Within GGA-PBE, Zr2Mo2C3N in #166 (remark: doubtful: it includes the strain energy of another functional's geometry) is found to have a ΔEf of -0.46 eV per atom. Within PET-OMAD-S (machine-learned potential), ordered Mg0.5Cd0.5S in #166 is found to have a ΔEf of -1.00 eV per atom. SnMgN2 in #46 was studied in PBE+D3, where its ΔEf equals 0.06 eV per atom. NbMo2TiSi4 in #25 was studied in WC (remark: doubtful: it includes the strain energy of another functional's geometry), where its ΔEf equals -0.38 eV per atom. Within r²SCAN+rVV10, ordered MgSn0.5Si0.25Ge0.25O3 in #146 is found to have a ΔEf of -2.49 eV per atom. PbZnSSe in #160 was studied in PET-MAD-S 1.6 (machine-learned potential), where its ΔEf equals -0.63 eV per atom. ordered PbS0.5Se0.5 in #12 was studied in GGA-PBE (remark: doubtful: it includes the strain energy of another functional's geometry), where its ΔEf equals -0.54 eV per atom. Within GGA-PBE, ZnPb2Cl6 in #139 is found to have a ΔEf of -1.02 eV per atom. Within PET-OMat-S (machine-learned potential), ordered Sn0.25Ge0.125Si0.625 in #35 is found to have a ΔEf of 0.12 eV per atom. ordered ZnSe0.2Te0.8 in #160 was studied in PET-OMAD-S (machine-learned potential), where its ΔEf equals -0.44 eV per atom. Within DFT-LDA, BiSnSbS4 in #160 is found to have a ΔEf of -0.54 eV per atom. Within GGA-PBE, ordered Hf0.5Zr0.5 in #221 (remark: doubtful: it includes the strain energy of another functional's geometry) is found to have a ΔEf of 0.15 eV per atom. Within SevenNet-l3i5 (machine-learned potential), InBSeF4 in #216 is found to have a ΔEf of -1.94 eV per atom. Within revPBE+D3(BJ), GaLiSe2 in #46 is found to have a ΔEf of -0.85 eV per atom. Within optB88-vdW, Nb3Al3N8 in #166 (remark: doubtful: it includes the strain energy of another functional's geometry) is found to have a ΔEf of -1.39 eV per atom. InSc2Y3N6 in #8 was studied in SevenNet-0 (machine-learned potential), where its ΔEf equals -1.45 eV per atom. Ba3Hf2SnO9 in P-3m1 was studied in GGA-PBEsol, where its ΔEf equals -3.11 eV per atom. Within GGA-PBEsol, Al3NiPt4 in #156 is found to have a ΔEf of -0.58 eV per atom. Within GGA-PBE, CdMg2SbCl3 in #123 is found to have a ΔEf of -1.01 eV per atom. Ti2TaZrSi4 in #25 was studied in GGA-PBE (remark: doubtful: it includes the strain energy of another functional's geometry), where its ΔEf equals -0.43 eV per atom. NiMo3Ti2 in #8 was studied in r²SCAN (remark: doubtful: it includes the strain energy of another functional's geometry), where its ΔEf equals 0.12 eV per atom. Ga2MgSe4 in #121 was studied in PET-OMat-S (machine-learned potential), where its ΔEf equals -0.77 eV per atom. NiFeCo in I4mm was studied in MACE-MPA-0 (machine-learned potential), where its ΔEf equals -0.01 eV per atom. InB7N8 in Cmm2 was studied in PBE+D3(BJ), where its ΔEf equals -0.75 eV per atom. Within GGA-PBE, ordered Sn0.5Ge0.3Si0.2 in #8 is found to have a ΔEf of 0.07 eV per atom. Within GGA-PBE, BiAuK2 in #216 is found to have a ΔEf of -0.22 eV per atom. Within GGA-PBE, MoTiAu2O6 in #123 is found to have a ΔEf of -1.25 eV per atom. Al2CuAg2 in #139 was studied in GGA-PBEsol, where its ΔEf equals -0.13 eV per atom. Within MACE-MPA-0 (machine-learned potential), CaCNi3 in #221 is found to have a ΔEf of -0.05 eV per atom. Within SevenNet-l3i5 (machine-learned potential), RuWGeSi3 in #99 is found to have a ΔEf of -0.27 eV per atom. MoSi2 in #225 was studied in PET-OMAD-S (machine-learned potential), where its ΔEf equals 0.22 eV per atom. In the lab, MoSi2 (I4/mmm) shows a formation enthalpy of -132 kJ/mol (298 K, Knudsen effusion). Zn2CdO3 in #156 was studied in MACE-MPA-0 (machine-learned potential), where its ΔEf equals -1.39 eV per atom.